Crystal, Symmetry, Case, Theory, Result, experiment
NbMo2CN2, P3m1, "+1.5% shear, axes [0001] and [11-20]", DFT-LDA, density of states within about 0.2 eV of the Fermi level 0.326 states/eV per atom, -
β-GaSe, P63/mmc, -, PBE+D3(BJ), lattice constant a 3.770 Å; lattice constant c 15.94 Å; density 5.033 g/cm³; mean distance to the nearest neighbour 2.460 Å; shortest distance from Se to its first shell of neighbours 2.476 Å; longest distance from Se to its first shell of neighbours 2.476 Å, "a = 3.755, c = 15.94 Å (hexagonal), density = 5.03 g/cm³ (hexagonal)"
L12 Pt3In, Pm-3m, -, SCAN, density of states within about 0.2 eV of the Fermi level 0.664 states/eV per atom; mean Fermi velocity 4.101 10⁵ m/s, -
CuPt-ordered Ga2PAs, R3m, -1% biaxial strain in the (0001) plane, MACE-MPA-0 (machine-learned potential), "energy relative to the unstrained cell 2.241 meV/atom; mean in-plane stress, positive in tension -1.640 GPa", -
BaHfNi4Al6, P6/mmm, -1.2% biaxial strain in the (0001) plane, DFT (PBEsol), lattice constant a 5.208 Å; lattice constant c 7.994 Å; density 6.300 g/cm³; mean distance to the nearest neighbour 2.559 Å; shortest distance from Al to its first shell of neighbours 2.449 Å; longest distance from Al to its first shell of neighbours 2.604 Å, -
SrGa2Sn2, Imm2, -, DFT (PBE), density 5.620 g/cm³; mean distance to the nearest neighbour 2.911 Å; lattice constant a 5.032 Å; lattice constant b 5.189 Å; lattice constant c 10.51 Å; mean distance from the Sn site to its first shell of neighbours 2.880 Å, -
Ge2C3, R3m, "under biaxial strain of -2.25% in the (0001) plane, other dimensions fixed", r2SCAN+rVV10, mean distance to the nearest neighbour 1.762 Å; shortest distance from Ge to its first shell of neighbours 1.842 Å; longest distance from Ge to its first shell of neighbours 2.500 Å, -
KPdS6I, P312, -, DFT (PBEsol), density 3.217 g/cm³; mean distance to the nearest neighbour 2.451 Å; lattice constant a 6.124 Å; lattice constant c 7.387 Å; mean distance from the Pd site to its 6 nearest neighbours 2.338 Å, -
CuAlTi2O6 (copper aluminum titanium oxide), P4/mmm, -, SevenNet-0 (machine-learned potential), formation energy -1.91 eV per atom, -
Cd6SSe2Te3, P3m1, -, B3LYP, theoretical band gap 1.20 eV, -
LiH (lithium hydride), Fm-3m, -, PET-OMAD-S (machine-learned potential), volume 7.8 Å³ per atom, volume = 8.45 Å³/atom (diffraction)
ZrMoC, P31m, -, PET-MAD-S 1.6 (machine-learned potential), volume 14.5 Å³ per atom, -